* rhombohedral Ag3Au3Sn2 (R3m): PET-OMat-S (machine-learned potential) C11 101.7 GPa, C12 78.31 GPa, C13 65.86 GPa, C33 113.7 GPa, C44 1.55 GPa
* trigonal SrMg2F6 (P-3m1): PBEsol (remark: doubtful: the cell is unstable against strain in DFT) C11 95.60 GPa, C12 93.39 GPa, C13 74.35 GPa, C33 147.2 GPa, C44 60.21 GPa
* trigonal CuPd2AuSn2 (P-3m1): PET-OMat-S (machine-learned potential) C11 138.5 GPa, C12 112.8 GPa, C13 77.74 GPa, C33 176.0 GPa, C44 -2.44 GPa
* Ti2MnSn (Fm-3m): PET-OMat-S (machine-learned potential) C11 87.37 GPa, C12 90.54 GPa, C44 30.78 GPa
* CrMoCN (R3m): PET-OMat-S (machine-learned potential) C11 383.3 GPa, C12 263.4 GPa, C13 184.1 GPa, C33 310.7 GPa, C44 -25.96 GPa
* fcc W: PBE (remark: doubtful: the cell is unstable against strain in DFT) C11 57.67 GPa, C12 399.8 GPa, C44 -149.1 GPa
* Cu2O (Pn-3m): PET-OMAD-S+D3(BJ) (machine-learned potential) C11 136.9 GPa, C12 141.6 GPa, C44 7.49 GPa [experiment: C11 121 GPa, C12 108.6 GPa (cuprite, 293 K), C44 10.9 GPa (4 K, ultrasonic pulse echo)]
* AgCu2Ga (F-43m): MACE-MPA-0 (machine-learned potential) C11 95.69 GPa, C12 110.8 GPa, C44 44.87 GPa
* rhombohedral SnZn4O5 (R3m): MACE-MPA-0 (machine-learned potential) C11 128.0 GPa, C12 109.0 GPa, C13 56.65 GPa, C33 180.4 GPa, C44 -39.00 GPa
* rhombohedral LaScBi2O6 (R3): PBE (remark: doubtful: the cell is unstable against strain in DFT) C11 113.7 GPa, C12 90.88 GPa, C13 37.74 GPa, C33 87.70 GPa, C44 21.13 GPa
* trigonal Ru2NbN3 (P-3m1): SevenNet-0 (machine-learned potential) (remark: doubtful: it relaxed to a cell whose proportions differ from the given one's by over 8%) C11 499.2 GPa, C12 469.1 GPa, C13 233.3 GPa, C33 331.1 GPa, C44 -39.39 GPa
* trigonal Y2O3 (P-3m1), on the lattice of Gd2O3: PET-OMat-S (machine-learned potential) C11 191.2 GPa, C12 97.94 GPa, C13 70.99 GPa, C33 134.6 GPa, C44 58.97 GPa
* B2 AuLi, on the lattice of AuZn: PET-OMat-S (machine-learned potential) C11 19.32 GPa, C12 46.32 GPa, C44 30.63 GPa
* Ti2CdN2 (P4mm): PET-OMAD-S (machine-learned potential) C11 129.1 GPa, C12 189.1 GPa, C13 52.57 GPa, C33 105.0 GPa, C44 -5.18 GPa
* hexagonal Ba2CuTe3 (P-6): PET-OMat-S (machine-learned potential) C11 34.57 GPa, C12 35.92 GPa, C13 -1.97 GPa, C33 47.15 GPa, C44 -1.86 GPa
* Cr2OSe (R-3m): PET-OMat-S (machine-learned potential) (remark: not the ground state) C11 105.9 GPa, C12 88.85 GPa, C13 67.52 GPa, C33 154.2 GPa, C44 7.51 GPa